Formula & Symmetry & Method & Remark & Mean atomic volume [Å³/atom] & measured \\
\hline
RuSn2 & I4/mcm & GGA-PBEsol & - & 19.2 & volume 19.37 Å³/atom (diffraction) \\
Rb2PdCl3I & Amm2 & r2SCAN meta-GGA & - & 35.1 & - \\
RbHgSbSe3 & P21/c & r2SCAN meta-GGA & - & 32.4 & volume 30.79 Å³/atom (diffraction) \\
Hf5Bi4 & I4/m & r2SCAN meta-GGA & - & 26.2 & - \\
HfSnS4 & C2/c & HSE06+D3 & - & 23.3 & - \\
Ta3V3CrGa & R3 & GGA-PBEsol & - & 14.7 & - \\
BeCd3S2Te2 & R3m & SevenNet-l3i5 (machine-learned potential) & - & 27.7 & - \\
Ru4CoAu4 & I4/mmm & HSEsol & doubtful & 14.9 & - \\
Ca3PdCu & P21/m & optB88-vdW & - & 25.4 & - \\
Y5Sn3 & I4/mcm & GGA-PBEsol & - & 27.0 & Y5Sn3 (P63/mcm): volume 28.03 Å³/atom (diffraction) \\
Ta2V2Cr3W5Mo4 & I-42m & MACE-MPA-0 (machine-learned potential) & - & 15.1 & - \\
SrRuTeO6 & P312 & SevenNet-l3i5 (machine-learned potential) & - & 14.7 & - \\
Bi2Sb2STe5 & P2/m & PET-OMAD-S+D3(BJ) (machine-learned potential) & - & 29.1 & - \\
ordered Sc3Hf0.5Zr0.5 & Pmm2 & HSE06 hybrid DFT & - & 24.4 & - \\
Pb2SnSe3 & C2/m & HSE06 hybrid DFT & - & 28.6 & - \\
InGaAl2B2P6 & P1 & GGA-PBEsol & - & 17.7 & - \\
Cd5PbS6 & C2/m & GGA-PBEsol & - & 20.6 & - \\
Ti2N2S & Cmc21 & r2SCAN meta-GGA & - & 18.0 & - \\
Hf5NbB4 & P4/m & PET-OMat-S (machine-learned potential) & - & 14.3 & - \\
NiV2Se6 & C2/m & rVV10 & - & 20.6 & - \\
ZrTa5NiGe2 & Amm2 & r2SCAN meta-GGA & - & 16.9 & - \\
Li6SnSi2F18 & P3 & SevenNet-l3i5+D3(BJ) (machine-learned potential) & - & 10.5 & - \\
Cu2HgGeSe2Te2 & Fmm2 & GGA-PBEsol & - & 25.3 & - \\
Cu3NiV4O14 & P1 & HSEsol & - & 13.0 & - \\
Ca3Au9Sn2 & C2/m & GGA-PBEsol & doubtful: it relaxed to a cell whose proportions differ from the given one's by over 8% & 21.2 & - \\
CdRh4Zn2Ge & P4/mmm & PET-OMat-S (machine-learned potential) & - & 14.6 & - \\
K2Ag2GeS4 & Fddd & r2SCAN meta-GGA & - & 25.0 & K2Ag2GeS4 (C2/c): volume 24.66 Å³/atom (diffraction) \\
V5Mo & Cmmm & GGA-PBEsol & - & 13.3 & - \\
Sr2MoO4 & Fmmm & AM05 & - & 13.9 & - \\
Cs2AgAuBr2Cl4 & Fmmm & r2SCAN meta-GGA & - & 31.3 & - \\
Pt3Ni & R-3m & MEAM (force field) & - & 14.2 & - \\
CaAs2 & Pnma & r2SCAN meta-GGA & - & 23.1 & - \\